optB88-vdW gives TlHgS2 in I222 a net magnetic moment of 0.00 μB per atom.
In experiments on Si (Ia-3), the density is 2.559 g/cm³ (Si-III (gamma), cubic, metastable, after pressure release). LAK gives Si in Ia-3 a density of 2.50 g/cm³, an energy above competing phases of 266 meV/atom and a states at Fermi level of 0.00 per eV per atom.
the Bethe-Salpeter equation (on r2SCAN's bands) gives Mg3As2Cl12 in P3 (gap: HSE06) a binding energy of the lowest singlet exciton by the Bethe-Salpeter equation of 1.714 eV, a height of the first bright exciton above the lowest singlet of 240 meV, a total oscillator strength of the first bright exciton of 0.77 per nm³, a best-polarised oscillator strength of the first bright exciton of 1.2 per nm³ and a height of the lowest singlet exciton above the lowest triplet of 710.1 meV.
r2SCAN+rVV10 gives Ca$_{3}$InSb$_{3}$ in Pnma a volume of 30.5 Å³ per atom.
r2SCAN+U gives SrNiO$_{2}$ in Fd$\bar{3}$m a density of 5.91 g/cm³ and an energy above competing phases of 179 meV/atom.
LDA predicts that thorium ditelluride in P$\bar{3}$m1 (compare: structure) has a volume in LDA of 37.26 Å³ per atom and a formation energy in LDA of -1.046 eV per atom.
Measurements on MgCuAs (P4/nmm) find a volume of 16.31 Å³/atom (diffraction). HSEsol gives MgCuAs in P4/nmm a volume of 16.1 Å³ per atom.
r2SCAN+U (on a learned potential's structures, which DFT didn't relax again where its forces were small, with any size correction from that potential's own relaxations) gives γ-lithium iron dioxide (ion: Li, by: vacancy, directions: 1) a migration barrier for Li by vacancies of 0.88 eV.
r2SCAN predicts that Ba3SrNb2O9 in P-3m1 has a shear modulus of 56 GPa and a Young's modulus of 141 GPa.
the learned potential PET-OMATPES, at its own relaxed structure and not DFT's predicts that YCrIrO6 in P-31c has a volume in a learned potential, at its own relaxed structure of 12.00 Å³ per atom, a formation energy in a learned potential, at its own relaxed structures of -2.100 eV per atom and an energy above rivals in a learned potential, at its own relaxed structures of 90 meV per atom.
LDA predicts that ordered Ge$_{0.5}$Si$_{0.5}$O$_{2}$ in R3 (compare: mixture) has a volume in LDA of 18.75 Å³ per atom and a formation energy in LDA of -2.458 eV per atom.
r2SCAN+U gives BaMnI4 in I41/amd a net magnetic moment of 0.00 μB per atom.